First-principles data

1. AlGaO3 (space group R3c), (11-20) surface, 7.3 Å film: HSE06@PBE calculated band gap 4.10 eV; vs experimental value: AlGaO3 (alloy, R-3c): band gap 6.45 eV (film, XPS energy-loss onset)
2. ordered In₀.₅Sc₀.₅N (space group P3m1): HSE06 calculated band gap 2.51 eV
3. SnGeO4 (space group Cmmm): r2SCAN calculated band gap 1.68 eV
4. ZnSiPAs (space group Cc): HSE06@PBE calculated band gap 1.83 eV
5. Janus SnSSe (space group P3m1), atomically thin sheet, 2L: PBE+D3(BJ) calculated band gap 0.81 eV; vs experimental value: SnSSe (alloy, P-3m1): band gap 1.59 eV (nanostructure, diffuse reflectance)
6. NaLi3Nb4N8 (space group R-3m): PBEsol calculated band gap 0.95 eV
7. Sb₈S₆Te₅Se (space group Pm): PBE+D3(BJ) calculated band gap 0.33 eV
8. Bi2Se3 (space group Pnma), (010) surface, 4.1 Å film: HSE06@PBE calculated band gap 1.73 eV; vs experimental value: bulk Bi2Se3 (rhombohedral, R-3m): band gap 0.3 eV (single crystal)
9. Sr₂H₃I (space group P3̄m1): HSE06 calculated band gap 2.98 eV
10. Y2GeSiO7 (space group Cm): r2SCAN calculated band gap 4.97 eV
11. magnesium zinc oxide Mg₂ZnO₃ (space group P3̄m1): HSE06+D3(BJ)-ATM calculated band gap 4.94 eV
12. chalcopyrite-type ZnSiP₂, (110) face, 17.2 Å thick layer: PBE calculated band gap 0.93 eV; vs experimental value: bulk ZnSiP2 (I-42d): band gap 2.08 eV (300 K, pseudodirect, reflectance spectra)
13. marcasite FeTe₂ (space group Pnnm), (001) face, 11.5 Å thick layer: r2SCAN (remark: doubtful) calculated band gap 0.00 eV; vs experimental value: bulk FeTe2 (Pnnm): band gap 0.92 eV (thermal gap)
14. HfZrSn₂S₄Se₄ (space group C2/m): PBE+D3(BJ) calculated band gap 0.00 eV
15. PbFCl-type BaHCl, (100) face, 6.5 Å thick layer: HSE06@PBE calculated band gap 4.15 eV
16. scheelite-type ZrGeO₄: PBEsol calculated band gap 3.83 eV
17. titanium arsenide TiAs (space group P6₃/mmc), (112̄0) face, 9.0 Å thick layer: PBE calculated band gap 0.00 eV
18. ordered Sr₀.₅Ca₀.₅O (space group P6̄m2), (112̄0) face, 5.1 Å thick layer: PBE calculated band gap 0.86 eV
19. ZnSnSbP (space group Cc): PBE0 calculated band gap 1.58 eV
20. ordered CdS₀.₅Te₀.₅ (space group P3m1), (112̄0) face, 8.6 Å thick layer: HSE06 calculated band gap 2.47 eV
21. ferroelectric orthorhombic ZrO₂, (100) face, 13.3 Å thick layer: PBE calculated band gap 3.64 eV; vs experimental value: bulk ZrO2 (phase not stated): band gap 5.8 eV
22. ordered Cd₀.₅Zn₀.₅O (space group P4̄m2): B3LYP calculated band gap 1.80 eV
23. beta-Si3N4 (space group P63/m), (0001) surface, 7.3 Å film: HSE06@PBE calculated band gap 3.34 eV; vs experimental value: bulk Si3N4 (amorphous): band gap 5.0 eV (stoichiometric)
24. La4N2S3 (space group Pnnm), (100) surface, 6.8 Å film: PBE (remark: doubtful: the cells may differ in a second way, such as a distortion that only some of them made, so their differences needn't come from the stated change) calculated band gap 1.56 eV